Simulation summary

When trigonal GeScSb₃S₇ [P3m1] (-2% [0001] uniaxial strain) is calculated with DFT-LDA, the energy relative to the unstrained structure is 1.296 meV/atom and the tension-positive uniaxial stress is -1.002 GPa.
When tetragonal V₂AgLaO₆ [P4/mmm] (pressure: 2 GPa) is calculated with DFT (PBEsol), the electronic DOS in a window of about ±0.2 eV centered on the Fermi energy is 0.345 states/eV per atom, the spin polarization near EF is 22.80 % and the largest atomic spin magnetic moment is 0.694 μ_B.
In experiments on CaMnO3 (orthorhombic perovskite, Pnma) at ambient pressure, the bulk modulus is 195 GPa (300 K, synchrotron powder XRD in diamond anvil cell). When cubic calcium manganite (CaMnO₃) [Pm3̄m] (pressure: 2.5 GPa) is calculated with DFT (PBEsol), the compression modulus is 210 GPa.
When tetragonal HfZrO₄ [I4̄m2] is calculated with DFT (PBEsol), the formation energy from the elements is -3.6 eV atom⁻¹.
We ran DFT (PBEsol) on tetragonal GeSiO₄ [I4̄] (+2% [001] uniaxial strain) and found that its strain averaged over the two transverse directions is -0.830 %.
We ran PBE0 on trigonal PbGeP₂ [P3m1] ((0001) in-plane biaxial strain of -3.6%, no out-of-plane cell relaxation) (remark: doubtful: the step to a band edge, which was taken from another method's bands, may not hold here) and found that its computed minimum vertical band gap is 2.045 eV.
We ran DFT (PBEsol) on tetragonal Ge₂HfNbO₆ [I4mm] (pressure: 6 GPa) and found that its volume is 13 Å³ per atom.
Experimentally, GeTe (Fm-3m) has a volume of 27.16 Å³/atom (diffraction). We ran r2SCAN meta-GGA on cubic germanium telluride and found that its volume is 26 Å³ per atom.